With DFT-PBE, we obtain for LuTaO4 (lutetium tantalate) (No. 4) an average nearest-neighbor distance at the 7-coordinate Lu site of 2.256 Å. With DFT-PBEsol, we obtain for Cs2PdC2 (P-3m1) a volume of 28.2 A^3/atom. In the lab, it shows a volume of 29.02 Å³/atom (diffraction). With rev-vdW-DF2, we obtain for cubic perovskite strontium hafnate an incompressibility of 168 GPa. Calculations on the lithium titanium oxide LiTiO2 (No. 160) with DFT-r2SCAN yield an E_form of -2.76 eV/atom. Calculations on Ga2AlPAs2 (No. 6) (-1% equibiaxial strain in (001)) with HSE06@PBE yield a calculated E_g^dir of 1.969 eV. With DFT-PBE, we obtain for MgYAuPb (F-43m) (+1% biaxial strain in the (001) plane) (remark: without LO-TO splitting) a top zone-centre optical mode of 171 1/cm. Calculations on zinc-blende scandium mononitride (No. 216) with PET-MAD-S 1.6 (machine-learned potential) yield a volume of 14.4 A^3/atom. Experimentally, ScN (Fm-3m) has a volume of 10.94 Å³/atom (diffraction). With GLLB-SC, we obtain for the indium gallium aluminum phosphide InGa2AlP4 (No. 8) (+2% (010) biaxial strain, out-of-plane dimension fixed) a calculated band gap of 2.06 eV. With DFT (LDA), we obtain for WN (tungsten mononitride) (No. 194) an incompressibility of 432 GPa. Measurements on WN (P-6m2) find a bulk modulus of 342 GPa (powder, hydrostatic volume compression). With DFT-PBE, we obtain for Bi-IV (Cmce) a lattice parameter a of 11.54 Å, a length of lattice vector b of 6.791 Å, a lattice constant c of 6.623 Å, a theoretical density of 10.70 g/cm3, an average nearest-neighbor distance ⟨d_NN⟩ of 3.320 Å and a shortest Bi–neighbor distance in the first coordination shell of 3.292 Å. As measured, Bi (Cmce) has a = 4.53, c = 4.87 Å (film, 1 layer, 295 K, STM, on the paper's own axes). As measured, Bi (R-3m) has a density of 9.808 g/cm³ (298 K). Calculations on NbCrCSi (No. 25) with DFT-PBEsol (remark: without LO-TO splitting) yield a top zone-centre optical mode of 623 1/cm. Calculations on Rb2MnO2 (Pbcn) with DFT-r2SCAN yield a maximum site-projected spin moment of 4.330 μB. With DFT-PBEsol, we obtain for Li3SbS4 (lithium thioantimonate) (No. 217) an E_form of -0.74 eV/atom. Calculations on perovskite yttrium chromite with DFT-PBEsol (remark: not the ground state) yield a maximum site-projected spin moment of 2.319 μB. In the lab, it shows an ordered moment of 2.45 μB (orthorhombic perovskite, for Cr, 12 K, neutron powder diffraction). With PBE+D3(BJ), we obtain for HfZrS2Se2 (P-3m1) (+1% uniaxial strain along [1-100]) (remark: without LO-TO splitting) a top zone-centre optical mode of 324 1/cm. With DFT (LDA), we obtain for RuPdNi2Ge4 (Pm) (-0.75% biaxial strain in the (001) plane) an electronic density of states near the Fermi level (within about 0.2 eV) of 0.310 states/eV per atom. With LDA+U, we obtain for the lead bismuth titanium oxide PbBi2TiO6 (No. 146) (+2% equibiaxial strain in (0001)) a hole effective mass (harmonic mean over directions) of 0.763 m_e, an energy relative to the unstrained structure of 7.709 meV atom⁻¹ and a half-trace of the in-plane stress tensor (compression negative) of 4.434 GPa. With vdW-DF-cx, we obtain for wurtzite gallium(III) nitride (under uniaxial strain of +0.5% in the [11-20] direction) a minimum optical phonon frequency ω_min at the Γ point (imaginary modes negative) of 141.3 1/cm. With rVV10, we obtain for Si4CGe3 (No. 38) (under uniaxial strain of -0.8% in the [010] direction) (remark: doubtful) an electronic density of states near the Fermi level (within about 0.2 eV) of 0.122 states/eV per atom. With DFT-PBE, we obtain for SnAl2 intermetallic (No. 164) (remark: without LO-TO splitting) a top zone-centre optical mode of 272 1/cm. With DFT-r2SCAN, we obtain for the manganese cobalt nickel phosphide Mn3CoNi2P3 (No. 38) a net magnetic moment μ of 1.06 μB/atom. With PET-OMat-S (machine-learned potential), we obtain for MgO (Fm-3m) (at 4.5 GPa) a volume of 9.4 A^3/atom. Experiment gives MgO (Fm-3m) at ambient pressure a volume of 9.35 Å³/atom (300 K, diffraction). Calculations on RuIrNiCu intermetallic (No. 25) (under uniaxial strain of -1% in the [100] direction) with DFT-PBE yield a lattice parameter a of 2.660 Å, a length of lattice vector b of 3.735 Å, a lattice constant c of 5.186 Å, a theoretical density of 13.40 g/cm3, an average nearest-neighbor distance ⟨d_NN⟩ of 2.572 Å and a shortest Ni–neighbor distance in the first coordination shell of 2.574 Å. With GFN1-xTB (tight binding), we obtain for an ultrathin sheet of PbSe (lead(II) selenide) (uniaxially strained in-plane by +1%, normal to a shortest lattice vector) an energy relative to the unstrained structure of 0.493 meV atom⁻¹ and a uniaxial stress (tension positive) of 0.370 N/m.